DFT results

Within DFT (r2SCAN), Hf₄ZnAl (C2/m, monoclinic) is found to have a (ρλ)_max (worst transport axis) of 32.8 ×10⁻¹⁶ Ω m².
AgZn₃Al₄ (C2/m, monoclinic) was studied in DFT (r2SCAN), where its DOS(EF) equals 0.33 per eV per atom.
Experimentally, Tl5Te3 (I4/mcm) has a formation enthalpy of -220 kJ/mol, or -0.28 eV/atom (experimental value quoted from earlier work). Within r2SCAN+rVV10, Tl₅Te₃ (I4/mcm, tetragonal) is found to have a formation enthalpy of -0.34 eV/atom.
K₅OsO₆ (C2/m, monoclinic) was studied in DFT (r2SCAN), where its valence-band separation Ev1 − Ev2 within the VBM spin channel equals 1.31 eV.
Ca₂MnAl₂Si₃O₁₃ (P2₁/m, monoclinic) was studied in r2SCAN+U, where its formation enthalpy equals -3.07 eV/atom.
Within DFT (r2SCAN), LaZrTa₃O₁₁ (C2, monoclinic) is found to have a compression modulus of 173 GPa.
Within DFT (r2SCAN), LaRuPtGa₂ (P4/nmm, tetragonal) is found to have a Pt 5d orbital occupancy per atom of 9.0, a barycentre of the filled part of the Pt 5d band referenced to the Fermi energy of -3.54 eV, a Ga 4s orbital occupancy per atom of 1.2, a barycentre of the filled part of the Ga 4s band referenced to the Fermi energy of -6.68 eV, a Ga 4p orbital occupancy per atom of 2.0 and a barycentre of the filled part of the Ga 4p band referenced to the Fermi energy of -3.12 eV.
RhCu₂ (P3̄m1, trigonal) was studied in DFT (r2SCAN), where its total magnetic moment per atom equals 0.00 Bohr magnetons per atom.
Within r2SCAN+rVV10, C9H15NO (P21) is found to have a volume per atom of 7.9 Å3/atom.
Within DFT (r2SCAN), BaPd3Sn (Imma) is found to have a (ρλ)_max (worst transport axis) of 24.0 ×10⁻¹⁶ Ω m².
Li₂CuPa₂S₆ (C2/m, monoclinic) was studied in DFT (r2SCAN), where its density of states effective mass for electrons equals 9.0 m_0, its effective density of states in the conduction band at 300 K equals 6.8e+20 per cm³, its gap to the next-higher conduction band in the same spin channel equals 0.00 eV, its hole density-of-states effective mass equals 19 m_0, its valence band effective density of states Nv at 300 K equals 2.2e+21 per cm³ and its valence-band separation Ev1 − Ev2 within the VBM spin channel equals 0.74 eV.
Y6ZnSi2S14 (P3) was studied in DFT (r2SCAN), where its average QTAIM charge of Y equals 2.06 e, its average QTAIM charge of Zn equals 0.98 e, its average QTAIM charge of Si equals 2.72 e and its average QTAIM charge of S equals -1.34 e.
Within DFT (r2SCAN), SrCa2Zn (P4mm) is found to have an interband contribution to ε2 at 0.5 eV of 62, an interband contribution to ε2 at 0.75 eV of 28, an interband contribution to ε2 at 1 eV of 28, an interband contribution to ε2 at 1.25 eV of 20, an interband contribution to ε2 at 1.5 eV of 11 and an interband contribution to ε2 at 2 eV of 4.3.
Within r2SCAN+rVV10, LiMnO4·3H2O (P63mc) is found to have an E(VB) − E(VB−1) of 0.00 eV.
K₂LaNpTe₄ (P2/m, monoclinic) was studied in r2SCAN+rVV10, where its average QTAIM charge of K equals 0.80 e, its average QTAIM charge of La equals 1.75 e, its average QTAIM charge of Np equals 1.69 e and its average QTAIM charge of Te equals -1.26 e.
Within r2SCAN+rVV10, Ca6SbAs3 (Cmc21) is found to have a theoretical direct band gap with SOC of 1.14 eV.
Zr2TiIr2In3 (Amm2) was studied in DFT (r2SCAN) (remark: metallic, and in good metals electrons carry most of the heat), where its Pugh's ductility index (B/G) equals 2.20, its longitudinal wave speed cL equals 4.65 km s⁻¹, its speed of sound (transverse waves) equals 2.47 km s⁻¹, its Debye sound velocity vD equals 2.76 km s⁻¹, its θD equals 306 K and its κ_min equals 0.74 W m-1 K-1.
Within DFT (r2SCAN), VW₂Cr₃ (P4/mmm, tetragonal) is found to have a size of the spin moment per vanadium atom with spin-orbit interaction included of 0.99 μ_B, a size of the spin moment per tungsten atom with spin-orbit interaction included of 0.30 μ_B and a total spin magnetic moment with spin-orbit coupling of 0.90 μB per formula unit.
Ti₄CBi₂ (Pbam, orthorhombic) was studied in DFT (r2SCAN), where its Drude plasma energy ħΩ_p equals 2.61 eV, its Fermi-surface rms average of vF equals 2.66 ×10⁵ m/s, its ρ·λ equals 21.0 ×10⁻¹⁶ Ω m², its minimum plasma frequency equals 1.97 eV, its maximum Drude plasma frequency equals 3.02 eV and its product of resistivity and electron mean free path along the most favourable axis equals 16.8 ×10⁻¹⁶ Ω m².
Within DFT (r2SCAN), ScWB4 (P6/mmm) is found to have a Drude plasma energy ħΩ_p of 6.04 eV, a Fermi-surface rms average of vF of 6.95 ×10⁵ m/s, a ρ·λ of 9.95 ×10⁻¹⁶ Ω m², a minimum plasma frequency of 5.36 eV, a maximum Drude plasma frequency of 6.35 eV and a product of resistivity and electron mean free path along the most favourable axis of 9.17 ×10⁻¹⁶ Ω m².
Within r2SCAN+rVV10, lead dioxide (PbO₂) (P2₁/m, monoclinic) is found to have an average QTAIM charge of Pb of 1.56 e and an average QTAIM charge of O of -0.78 e.
Within DFT (r2SCAN), Ta₂Fe₆B (I4/mmm, tetragonal) is found to have a volume per atom of 11.9 Å3/atom.
C₂₀H₁₇NO₈S₂ (P1, triclinic) was studied in r2SCAN+rVV10, where its second-order elastic constant C44 equals 5.8 GPa, its second-order elastic constant C55 equals 4.5 GPa, its second-order elastic constant C66 equals 2.7 GPa, its second-order elastic constant C14 equals 0.0 GPa, its second-order elastic constant C15 equals -0.5 GPa and its second-order elastic constant C16 equals -0.1 GPa.
Sr₂PtAs₂ (C2/m, monoclinic) was studied in r2SCAN+rVV10, where its second-order elastic constant C44 equals 34.6 GPa, its second-order elastic constant C55 equals 44.3 GPa, its second-order elastic constant C66 equals 26.4 GPa, its second-order elastic constant C15 equals -13.3 GPa, its second-order elastic constant C25 equals -0.1 GPa and its second-order elastic constant C35 equals -6.6 GPa.